Simulation summary

Calculations on LuSF (I4/m, tetragonal) with r2SCAN meta-GGA yield a volume of 19.9 Å³/atom. As measured, LuSF (R-3m) has a volume of 18.72 Å³/atom (diffraction). With r2SCAN meta-GGA, we obtain for corundum-type In2O3 (R-3c) a density of 7.23 g/cm³, an energy above competing phases of 21 meV/atom and a cohesive energy of 4.49 eV/atom. In the lab, In2O3 (R-3c) shows a density of 7.31 g/cm³ (corundum type, calculated from cell). In the lab, In2O3 (Ia-3) shows a cohesive energy of 4.46 eV per atom (heats of formation). Calculations on BiMn2O6 (P-31m, trigonal) with r2SCAN meta-GGA yield a net magnetic moment of 0.58 μB/atom. With r2SCAN+U ΔSCF, scaled to measurement, we obtain for Ca2PN3 (Cmce) an estimated energy of Eu²⁺'s lowest 4f-5d absorption of 1.80 eV.